First-principles data

KI in Fm-3m by vdW-DF2 (remark: without LO-TO splitting) -> highest zone-center phonon frequency 101 cm-1; vs measured: KI (Fm-3m): highest zone-centre phonon = 101 cm⁻¹ (film, far-infrared transmission)
Sn4As3 in R-3m by B3LYP (remark: without LO-TO splitting) -> highest zone-center phonon frequency 175 cm-1; vs measured: Sn4As3 (R3m): highest zone-centre phonon = 178 cm⁻¹ (single crystal, polarized Raman)
covellite CuS by BEEF-vdW (remark: without LO-TO splitting) -> highest zone-center phonon frequency 431 cm-1; vs measured: CuS (P63/mmc): highest zone-centre phonon = 475 cm⁻¹ (film, Raman spectroscopy)
sanmartinite (ZnWO4) by PET-OMat, harmonic, on a structure that the potential relaxed and DFT didn't (remark: without LO-TO splitting) -> highest zone-center phonon frequency 840 cm-1; vs measured: highest zone-centre phonon = 906.9 cm⁻¹ (wolframite, highest Raman-active mode (Ag); infrared modes not listed, Raman spectroscopy)
zinc-blende BN by PET-OMAD, harmonic, on a structure that the potential relaxed and DFT didn't (remark: without LO-TO splitting) -> highest zone-center phonon frequency 1030 cm-1; vs measured: highest zone-centre phonon = 1055 cm⁻¹ (zinc blende, UV Raman)
sulvanite Cu3VS4 in P-43m by revTPSS (remark: without LO-TO splitting) -> highest zone-center phonon frequency 444 cm-1
rock-salt NaI by r²SCAN (remark: without LO-TO splitting) -> highest zone-center phonon frequency 116 cm-1; vs measured: NaI (Fm-3m): highest zone-centre phonon = 115 cm⁻¹ (film, far-infrared transmission)
Aurivillius-phase SrBi2Nb2O9 in Cmc21 by HSE06+D3 (remark: without LO-TO splitting) -> highest zone-center phonon frequency 928 cm-1
rock-salt TmTe in Fm-3m, 4f states included as valence states by RPBE (remark: without LO-TO splitting) -> highest zone-center phonon frequency 108 cm-1; vs measured: zone-centre TO phonon = 115 cm⁻¹ (IR reflectivity)
NaCl-type LiBr by rev-vdW-DF2 (remark: without LO-TO splitting) -> highest zone-center phonon frequency 168 cm-1; vs measured: LiBr (Fm-3m): highest zone-centre phonon = 171 cm⁻¹ (film, 295 K, far-infrared transmission minimum)
Ti2AlC MAX phase by r2SCANh (remark: without LO-TO splitting) -> highest zone-center phonon frequency 660 cm-1
rock-salt LiH by r2SCANh (remark: without LO-TO splitting) -> highest zone-center phonon frequency 607 cm-1; vs measured: highest zone-centre phonon = 592.4 cm⁻¹
brucite Mg(OH)2 by PET-OMAD, harmonic, on a structure that the potential relaxed and DFT didn't (remark: without LO-TO splitting) -> highest zone-center phonon frequency 3695 cm-1; vs measured: highest zone-centre phonon = 3697 cm⁻¹ (brucite, powder, FTIR)
B1 AgF by r2SCAN-L (remark: without LO-TO splitting) -> highest zone-center phonon frequency 184 cm-1; vs measured: zone-centre TO phonon = 5.1 THz (NaCl structure)
NaCl-type RbBr by PBE0 (remark: without LO-TO splitting) -> highest zone-center phonon frequency 80 cm-1; vs measured: RbBr (Fm-3m): highest zone-centre phonon = 88 cm⁻¹ (film, far-infrared transmission)
wurtzite CdS by OFR2 (remark: without LO-TO splitting) -> highest zone-center phonon frequency 296 cm-1; vs measured: CdS (F-43m): highest zone-centre phonon = 246 cm⁻¹ (film, 4.1 nm, 100 K, in situ resonant Raman)
α-CsCl in Pm-3m by vdW-DF2 (remark: without LO-TO splitting) -> highest zone-center phonon frequency 93 cm-1; vs measured: CsCl (Pm-3m): highest zone-centre phonon = 101 cm⁻¹ (film, far-infrared transmission)
chalcostibite CuSbS2 by RPBE (remark: without LO-TO splitting) -> highest zone-center phonon frequency 311 cm-1; vs measured: CuSbS2 (chalcostibite, Pnma): highest zone-centre phonon = 335 cm⁻¹ (film, Raman)
3C-SiC by PET-OMAD, harmonic, on a structure that the potential relaxed and DFT didn't (remark: without LO-TO splitting) -> highest zone-center phonon frequency 782 cm-1; vs measured: highest zone-centre phonon = 797.5 cm⁻¹ (3C (zinc blende), 292 K, FTIR reflectance)
2H-SnS2 in P-3m1 by LDA (remark: without LO-TO splitting) -> highest zone-center phonon frequency 336 cm-1; vs measured: highest zone-centre phonon = 339 cm⁻¹ (single crystal, room-temperature far-infrared reflectivity)
orthorhombic Al2W3O12 by r2SCAN+rVV10 (remark: without LO-TO splitting) -> highest zone-center phonon frequency 1062 cm-1
corundum-type Mg4Ta2O9 in P-3c1 by BLYP (remark: without LO-TO splitting) -> highest zone-center phonon frequency 776 cm-1; vs measured: highest zone-centre phonon = 823 cm⁻¹ (powder, 84 K, Raman scattering)
rutile MgF2 by GGA-PBEsol (remark: without LO-TO splitting) -> highest zone-center phonon frequency 500 cm-1; vs measured: highest zone-centre phonon = 515 cm⁻¹ (polarized Raman scattering at room temperature)
c-BP by HSE (remark: without LO-TO splitting) -> highest zone-center phonon frequency 843 cm-1; vs measured: highest zone-centre phonon = 794 cm⁻¹ (zinc blende, 300 K, Raman scattering)
GaSb by BEEF-vdW (remark: without LO-TO splitting) -> highest zone-center phonon frequency 205 cm-1; vs measured: highest zone-centre phonon = 225.6 cm⁻¹ (zinc blende, Raman scattering)
ZnCo2O4 in Fd-3m by vdW-DF-cx (remark: without LO-TO splitting) -> highest zone-center phonon frequency 695 cm-1; vs measured: ZnCo2O4 (Fd-3m): highest zone-centre phonon = 717.8 cm⁻¹ (film, resonance Raman)
NdGaO3 in Pnma by PET-OMat, harmonic, on a structure that the potential relaxed and DFT didn't (remark: without LO-TO splitting) -> highest zone-center phonon frequency 631 cm-1
TbMnO3 in Pnma by r2SCAN0 (remark: without LO-TO splitting) -> highest zone-center phonon frequency 700 cm-1; vs measured: highest zone-centre phonon = 612.2 cm⁻¹ (powder, polarized micro-Raman at room temperature)
sylvanite (AgAuTe4) by GGA-PBEsol (remark: without LO-TO splitting) -> highest zone-center phonon frequency 168 cm-1; vs measured: highest zone-centre phonon = 158 cm⁻¹ (300 K, polarized Raman)
β-MnS by vdW-DF-cx (remark: without LO-TO splitting) -> highest zone-center phonon frequency 300 cm-1; vs measured: MnS (rock salt, Fm-3m): highest zone-centre phonon = 185 cm⁻¹ (infrared reflectance)
cubic BAs by r2SCAN, harmonic (remark: without LO-TO splitting) -> highest zone-center phonon frequency 697 cm-1; vs measured: highest zone-centre phonon = 697.7 cm⁻¹ (zinc blende, single crystal, Raman spectroscopy)
rock-salt SrS by RPBE (remark: without LO-TO splitting) -> highest zone-center phonon frequency 160 cm-1; vs measured: zone-centre TO phonon = 194 cm⁻¹ (NaCl type)